Within HSEsol, tantalum arsenide (I4₁md) (4 GPa) is found to have a calculated band gap of 0.0 eV.
1T-hafnium diselenide (P3̄m1) (uniaxial strain ε = +0.8% along [11̄00]) was studied in DFT-LDA, where its lowest optical phonon at the zone centre (negative if imaginary) equals 100.5 cm⁻¹.
Within HSE06+D3(BJ), niobium disulfide (R3m) (cell parameters taken from NbSe₂) is found to have a density of states within about 0.2 eV of the Fermi level of 0.815 states/eV per atom and a mean Fermi velocity of 2.473 10⁵ m/s.
BaCa₂PSb (P4mm) was studied in GGA-PBEsol, where its mean electronic relative permittivity equals 7.328 and its long-wavelength refractive index (mean over directions) equals 2.707.
K2Li2SSe (P4mm) was studied in GGA-PBEsol, where its formation energy equals -1.2 eV/atom.
tellurium dioxide (C2) ((100) in-plane biaxial strain of +1.5%) was studied in HISS, where its calculated smallest direct gap equals 4.916 eV. In the lab, unstrained TeO2 (alpha-TeO2 (paratellurite), P41212) shows a smallest direct gap of 3.79 eV (powder, diffuse reflectance spectroscopy).
Within GGA-PBEsol, Hf2AlN (R-3m) is found to have a density of states within about 0.2 eV of the Fermi level of 0.333 states/eV per atom, a mean Fermi velocity of 5.171 10⁵ m/s, a shear modulus (Hill average) of 94.60 GPa, a Young's modulus (Hill average) of 236.5 GPa, an elastic constant C11 of 312.0 GPa and an elastic constant C12 of 68.20 GPa.
Within r²SCAN, La₄Cu₂LiZnSi₄ (Imm2) is found to have a density of states within about 0.4 eV of the Fermi level of 0.523 states/eV per atom and a highest zone-centre vibration of the computed cell of 477.2 cm⁻¹.